First-principles data

Crystal & Symmetry & System & Theory & Remark & Result & measured \\
\hline
tetragonal Ir1 Sc1 Si3 & I4mm, #107 & under uniaxial strain of +1.5% in the [110] direction & DFT (PBEsol) & - & average strain perpendicular to the loading direction -0.517 % & - \\
α-lithium aluminate & - & - & DFT (PBE) & - & calculated density 3.314 g cm⁻³; mean NN distance 1.977 Å; a-axis lattice constant 2.825 Å; lattice constant c 14.34 Å; average of the 6 shortest interatomic distances from the Al site 1.929 Å & density 3.41 g/cm³ (α), a = 2.8, c = 14.216 Å (powder, X-ray diffraction) \\
trigonal titanium dioxide (TiO$_{2}$) & P3$_{2}$21, #154 & under biaxial strain of +1.6% in the (0001) plane & GFN1-xTB (tight binding) & - & lowest q = 0 optical phonon frequency ν$_{opt}$ (minus sign if imaginary) 49.07 cm-1 & - \\
monoclinic Ir1 O8 V3 & C2/m, #12 & - & DFT (PBEsol) & - & total magnetic moment per atom 0.1 μ_B/atom & - \\
cubic Cu1 Ni1 Rh1 Ru1 & F-43m, #216 & - & DFT (PBEsol) & - & volume per atom 12 A^3/atom & - \\
orthorhombic Na2 Ni1 O2 & Immm, #71 & - & GW (G₀W₀@PBE) & - & theoretical E$_{g}$^dir 2.689 eV & - \\
trigonal Mg5 O6 Zn1 & P31m, #157 & under biaxial strain of +2% in the (10-10) plane & PET-MAD-S 1.6 (machine-learned potential) & - & volume per atom 12 A^3/atom & - \\
TiCoCu2 & P4mm & at 4.5 GPa & PET-OMAD-S (machine-learned potential) & - & volume per atom 12 A^3/atom & - \\
PdNiGe & P3m1 & - & AM05 & - & density of electronic states g(E) within roughly 0.2 eV on either side of the Fermi level 0.506 states/eV per atom & - \\
monoclinic Hf1 O6 Si1 Zn2 & P2$_{1}$/c, #14 & - & SevenNet-0 (machine-learned potential) & - & lowest q = 0 optical phonon frequency ν$_{opt}$ (minus sign if imaginary) 50.80 cm-1 & - \\
tetragonal Pb5 S1 Se1 Te3 & I4mm, #107 & under uniaxial strain of -1.6% in the [001] direction & DFT (PBE) & - & volume per atom 32 A^3/atom & - \\
trigonal Ge3 Si2 Sn1 & P3m1, #156 & - & r2SCAN meta-GGA & doubtful: it includes the strain energy of another functional's geometry & ΔH$_{f}$ 0.1 eV per atom & - \\
tetragonal S1 Se3 Sn4 & P4/mmm, #123 & - & PBE+SOC & - & theoretical E$_{g}$^dir 0.170 eV & S1 Se3 Sn4 (alloy, Pnma): band gap 0.94 eV (300 K) \\
orthorhombic N5 Nb3 V2 & Amm2, #38 & - & DFT (PBE) & - & density of electronic states g(E) within roughly 0.2 eV on either side of the Fermi level 0.144 states/eV per atom & - \\
rhombohedral Hg1 S1 Se1 Zn1 & R3m, #160 & under uniaxial strain of -2.4% in the [0001] direction & DFT-LDA & - & volume per atom 22 A^3/atom & - \\
monoclinic Ge7 Hf6 Sn1 & C2/m, #12 & - & DFT (PBEsol) & - & average of the 4 shortest interatomic distances from the Hf site 2.813 Å & - \\
orthorhombic C1 Si7 & Amm2, #38 & (100)-plane biaxial strain: +2.4%, cell clamped out of plane & DFT-LDA & - & density of electronic states g(E) within roughly 0.2 eV on either side of the Fermi level 0.077 states/eV per atom; strain energy per atom 16.28 meV/atom; average in-plane normal stress (+ tensile, − compressive) 6.160 GPa & - \\
orthorhombic Fe1 Mn1 Ni3 Pd3 & Pmm2, #25 & - & DFT (PBEsol) & - & density of electronic states g(E) within roughly 0.2 eV on either side of the Fermi level 0.720 states/eV per atom; spin polarization near E$_{F}$ -37.25 %; largest local magnetic moment (spin contribution) 3.596 μ_B & - \\
hexagonal Mo1 N2 Ti1 & P-6m2, #187 & - & r2SCAN meta-GGA & - & density of electronic states g(E) within roughly 0.2 eV on either side of the Fermi level 0.416 states/eV per atom; ⟨v$_{F}$⟩ 4.612 10⁵ m/s & - \\
monoclinic sodium carbonate & - & under biaxial strain of +0.75% in the (001) plane & PBE0@PBE & - & theoretical E$_{g}$^dir 6.473 eV & - \\
wurtzite silicon carbide & - & under biaxial strain of +1% in the (0001) plane & DFT (PBE) & - & volume per atom 11 A^3/atom & unstrained SiC (P63mc): volume 10.34 Å³/atom (diffraction) \\
HfTi3O8 & C2/m & +1.5% shear strain between [100] and [010] & GW (G₀W₀@PBE) & doubtful: differences from other cells or methods may come from unequal k-meshes, smearings or other settings & theoretical E$_{g}$^dir 3.339 eV & - \\
hexagonal Ag3 In3 Mg2 & P-6m2, #187 & - & DFT (PBE) & - & a-axis lattice constant 6.370 Å; lattice constant c 4.775 Å; calculated density 7.093 g cm⁻³; mean NN distance 2.998 Å & - \\
MgNi4S6 & R-3 & - & DFT (PBEsol) & - & C$_{33}$ 184.7 GPa; C$_{44}$ 38.37 GPa; Poisson's ratio ν$_{H}$ in the Hill approximation 0.362; polycrystalline longitudinal sound velocity 6.030 km s⁻¹; speed of sound (shear waves, polycrystal) 2.800 km s⁻¹; Debye temperature (elastic) 386.9 K & - \\
CaZrO3 & P3m1 & +2% biaxial strain in the (0001) plane & GLLB-SC & - & theoretical E$_{g}$^dir 6.579 eV & - \\
tetragonal zirconia (ZrO$_{2}$) & P4$_{2}$/nmc, #137 & under biaxial strain of -1.5% in the (110) plane & PET-OMat-S (machine-learned potential) & - & volume per atom 11 A^3/atom & unstrained ZrO2 (P42/nmc): volume 11.13 Å³/atom (diffraction) \\
trigonal Cr1 Mo1 N2 & P-3m1, #164 & - & PET-OMat-S (machine-learned potential) & without LO-TO splitting & ω$_{max}$(Γ) 600 cm-1 & - \\
orthorhombic Cd1 Mg2 Te5 Zn2 & Imm2, #44 & under biaxial strain of +0.75% in the (010) plane & PET-MAD-S 1.6+D3(BJ) (machine-learned potential) & - & strain energy per atom 0.795 meV/atom; average in-plane normal stress (+ tensile, − compressive) 0.555 GPa & - \\
trigonal Ga4 In4 S3 Se5 & P3m1, #156 & shear strain of +6.75% between the [1-100] and [0001] directions & PBE+D3(BJ) & doubtful: the cell's symmetry or starting geometry may have kept it from a lower structure & directionally averaged hole effective mass (harmonic mean) 0.305 mₑ; strain energy per atom 1.993 meV/atom; shear stress σ$_{s}$ 0.025 GPa & - \\
ZrMo2O8 & C2/c & -1% uniaxial strain along [100] & DFT (PBE) & - & largest Zr–ligand distance in the first coordination shell 2.337 Å; average strain perpendicular to the loading direction 0.538 % & - \\
HfNbTi2O8 & P-4m2 & - & DFT (PBEsol) & - & largest local magnetic moment (spin contribution) 0.231 μ_B & - \\
tetragonal Cu1 Ge2 O6 Pb3 & P4mm, #99 & - & rSCAN & - & largest local magnetic moment (spin contribution) 0.089 μ_B & - \\